Calculated properties

ScGaN₂ (R3̄m) / PBE / shear modulus (Hill average): 90.52 GPa / Young's modulus (Hill average): 236.1 GPa / elastic constant C11: 396.3 GPa / elastic constant C12: 127.2 GPa / elastic constant C13: 89.93 GPa
alpha-Li₃N, +0.5% uniaxial strain along [0001] / PBEsol (remark: doubtful) / static dielectric constant: 10.9 [lab value: unstrained Li3N (P6/mmm): static permittivity = 6 (along c, infrared reflectivity)]